Calculated properties

Q: What does GGA-PBE give for hexagonal Br₃CdCs (remark: without LO-TO splitting)?
A: The highest zone-center phonon frequency is 169 cm-1.

Q: What does MACE-MPA-0 (machine-learned potential) give for ordered ZnSn₀.₅Ge₀.₅O₃ (space group R3) (remark: without LO-TO splitting)?
A: The highest zone-center phonon frequency is 665 cm-1.

Q: What does MACE-MPA-0 (machine-learned potential) give for Ag₆AlSn (space group Pmm2) (remark: without LO-TO splitting)?
A: The highest zone-center phonon frequency is 184 cm-1.

Q: What does MACE-MPA-0 (machine-learned potential) give for ordered Na₀.₅Li₀.₅TaO₃ (space group R3) (remark: without LO-TO splitting)?
A: The highest zone-center phonon frequency is 917 cm-1.

Task: estimate the bond-order (force field) result for ZnTe (space group F-43m) (+1% biaxial strain in the (001) plane) (remark: without LO-TO splitting).
Answer: highest zone-center phonon frequency 240 cm-1
Experiment gives unstrained ZnTe (zinc blende, F-43m) a highest zone-centre phonon of 177 cm⁻¹ (single crystal, 300 K, off-resonance Raman).

Q: What does SevenNet-l3i5 (machine-learned potential) give for Al₂Co₈NbTi (space group P3m1) (remark: without LO-TO splitting)?
A: The highest zone-center phonon frequency is 357 cm-1.

Task: estimate the GGA-PBEsol result for MoN₂V (space group P4/mmm) (remark: without LO-TO splitting).
Answer: highest zone-center phonon frequency 485 cm-1

Task: estimate the GFN1-xTB (tight binding) result for osbornite (NTi) (biaxial ε∥ = -0.75%, (001) plane) (remark: without LO-TO splitting).
Answer: highest zone-center phonon frequency 302 cm-1

Task: estimate the r²SCAN result for hexagonal Gd₂O₃ (uniaxially strained by -4.5% along [1-100]) (remark: without LO-TO splitting).
Answer: highest zone-center phonon frequency 493 cm-1
When unstrained Gd2O3 (Ia-3) is measured, the highest zone-centre phonon is 569 cm⁻¹ (powder, Raman).

Task: estimate the PET-OMAD-S (machine-learned potential) result for MgSnN2 (space group R3m) (at 7.5 GPa) (remark: without LO-TO splitting).
Answer: highest zone-center phonon frequency 694 cm-1

Task: estimate the MACE-MPA-0 (machine-learned potential) result for D022 Al₃Nb (biaxial ε∥ = +2.25%, (001) plane) (remark: without LO-TO splitting).
Answer: highest zone-center phonon frequency 322 cm-1

Q: What does GGA-PBEsol give for LiNbS₃ (space group R3c) (remark: without LO-TO splitting)?
A: The highest zone-center phonon frequency is 446 cm-1.